Calculated properties

LDA predicts that ScBiS2 (C2/c) (-2.4% uniaxial strain along [010]) has a volume of 23.0 Å³/atom. r²SCAN+D3(BJ) gives NbTe<sub>2</sub> (R3m) a volume of 26.9 Å³/atom. Experimentally, NbTe2 (C2/m) has a volume of 26.20 Å³/atom (diffraction). optB88-vdW gives LaRu<sub>2</sub>SiAs (I4mm) ((001) plane strained biaxially by -1%) a volume of 18.4 Å³/atom. r2SCAN predicts that ordered In<sub>0.75</sub>Al<sub>0.25</sub>P<sub>0.5</sub>Sb<sub>0.5</sub> (Cmm2) has a volume of 28.7 Å³/atom. PBEsol predicts that CuBiW<sub>2</sub>O<sub>8</sub> (P1) ((001) plane strained biaxially by -0.5%) has a volume of 13.2 Å³/atom. Experiment gives unstrained CuBiW2O8 (P1) a volume of 13.12 Å³/atom (diffraction). LDA gives ordered Al<sub>0.5</sub>Ga<sub>0.5</sub>P (P-4m2) (1/1 SL) a volume of 20.1 Å³/atom. LDA predicts that H<sub>5</sub>NBr<sub>2</sub> (Imm2) (under 6 GPa) has a volume of 12.0 Å³/atom. HSE06 gives SrPt<sub>2</sub>Ag<sub>3</sub> (P6/mmm) a volume of 20.4 Å³/atom.